Computed values

HfNb2C in Cmmm, orthorhombic by PBEsol (remark: without LO-TO splitting) → highest Γ-point phonon frequency 714 cm⁻¹
PdNO2F6 in Cmmm, orthorhombic, at a pressure of 1.5 GPa by r2SCAN+D3(BJ) (remark: without LO-TO splitting) → highest Γ-point phonon frequency 2448 cm⁻¹
Ca3SeC3 in Cmmm, +1.5% uniaxial strain along [010], other dimensions held by PBEsol+D4 (remark: without LO-TO splitting) → highest Γ-point phonon frequency 1660 cm⁻¹
MgZn2CdTe4 in Pm, monoclinic by revPBE0 (remark: without LO-TO splitting) → highest Γ-point phonon frequency 255 cm⁻¹
AlGe2Sb in I-42d, tetragonal by r2SCAN (remark: without LO-TO splitting) → highest Γ-point phonon frequency 369 cm⁻¹
CuGa3P2S2 in P-4m2, tetragonal by r2SCAN (remark: without LO-TO splitting) → highest Γ-point phonon frequency 391 cm⁻¹
Ca2LaNbO6 in R3, rhombohedral, (0001) biaxial strain, ε∥ = +2%, ε⊥ = 0 by r2SCAN (remark: without LO-TO splitting) → highest Γ-point phonon frequency 701 cm⁻¹
La3YO in Pm-3m, cubic by LDA (remark: without LO-TO splitting) → highest Γ-point phonon frequency 309 cm⁻¹
Al2TaNbS8 in Immm by SevenNet-l3i5 (machine-learned potential) (remark: without LO-TO splitting) → highest Γ-point phonon frequency 448 cm⁻¹
copper aluminium ditelluride (CuAlTe2) in R3m, rhombohedral, +1.5% strain applied along the [1-100] axis by HSE06 (remark: without LO-TO splitting) → highest Γ-point phonon frequency 384 cm⁻¹
In7P2As2Sb3 in R3m, rhombohedral, -1.2% strain applied along the [0001] axis by PBEsol (remark: without LO-TO splitting) → highest Γ-point phonon frequency 299 cm⁻¹
Cu2PbCl6 in R3, rhombohedral by r2SCAN+D3(BJ) (remark: without LO-TO splitting) → highest Γ-point phonon frequency 308 cm⁻¹
YAlO3 in Imma, -2% uniaxial strain along [100] by PBEsol (remark: without LO-TO splitting) → highest Γ-point phonon frequency 776 cm⁻¹
Ga2AlB3N2P4 in Cm, monoclinic, biaxially strained by +0.75% in the (001) plane by PBEsol (remark: without LO-TO splitting) → highest Γ-point phonon frequency 910 cm⁻¹
BaAuZn2Sn in I4mm, tetragonal by PBEsol (remark: without LO-TO splitting) → highest Γ-point phonon frequency 163 cm⁻¹
rock-salt InN in Fm-3m, -0.8% biaxial strain in the (110) plane by optB88-vdW (remark: without LO-TO splitting) → highest Γ-point phonon frequency 266 cm⁻¹; vs expt.: InN (F-43m): highest zone-centre phonon = 457 cm⁻¹ (film, Raman scattering)
Cs2InScS4 in P-3m1, on the lattice of Rb2InScS4 by PBEsol (remark: without LO-TO splitting) → highest Γ-point phonon frequency 343 cm⁻¹
diboron trioxide-II by PBEsol (remark: without LO-TO splitting) → highest Γ-point phonon frequency 1243 cm⁻¹
Sn5Te in C2/m by r2SCAN (remark: without LO-TO splitting) → highest Γ-point phonon frequency 93 cm⁻¹
CoRuAg in I4mm, tetragonal by PBEsol (remark: without LO-TO splitting) → highest Γ-point phonon frequency 284 cm⁻¹
Sc2RuPt in P4/mmm, +1% biaxial strain in the (100) plane by PET-OMAD-S (machine-learned potential) (remark: without LO-TO splitting) → highest Γ-point phonon frequency 327 cm⁻¹
Al5P2As3 in I-4m2, tetragonal by MACE-MPA-0 (machine-learned potential) (remark: without LO-TO splitting) → highest Γ-point phonon frequency 416 cm⁻¹
α′-Ag3In in Pm-3m, +1% uniaxial strain along [111], other dimensions held by HISS (remark: without LO-TO splitting) → highest Γ-point phonon frequency 144 cm⁻¹
selenious anhydride (SeO2) in P42/mbc, tetragonal, applied [110]–[001] shear of +1.5% by SevenNet-0+D3(BJ) (machine-learned potential) (remark: without LO-TO splitting) → highest Γ-point phonon frequency 858 cm⁻¹
Ca6Mg2N in Fm-3m, cubic by r2SCAN (remark: without LO-TO splitting) → highest Γ-point phonon frequency 336 cm⁻¹
Cu2InGaS4 in I-4, tetragonal, applied [001]–[110] shear of +5.4% by PET-OMat-S (machine-learned potential) (remark: without LO-TO splitting) → highest Γ-point phonon frequency 327 cm⁻¹
Mg3Hf2TiIr3Al3 in Imm2, orthorhombic, biaxially strained by -0.75% in the (001) plane by PBEsol (remark: without LO-TO splitting) → highest Γ-point phonon frequency 388 cm⁻¹
InGa2Sb3 in I-4m2, tetragonal by PBEsol (remark: without LO-TO splitting) → highest Γ-point phonon frequency 209 cm⁻¹
IrRhPt10 in C2/m, monoclinic, biaxially strained by +3% in the (001) plane by PBEsol (remark: without LO-TO splitting) → highest Γ-point phonon frequency 197 cm⁻¹
PN2F5 in P1, at 1.5 GPa by SevenNet-l3i5+D3(BJ) (machine-learned potential) (remark: doubtful: it relaxed to a cell whose proportions differ from the given one's by over 8%; without LO-TO splitting) → highest Γ-point phonon frequency 2344 cm⁻¹
Ca2CN2O in R-3m, rhombohedral by MACE-MPA-0 (machine-learned potential) (remark: without LO-TO splitting) → highest Γ-point phonon frequency 2101 cm⁻¹
Rb2NaRhF6 in Fm-3m, cubic by PET-OMAD-S (machine-learned potential) (remark: without LO-TO splitting) → highest Γ-point phonon frequency 537 cm⁻¹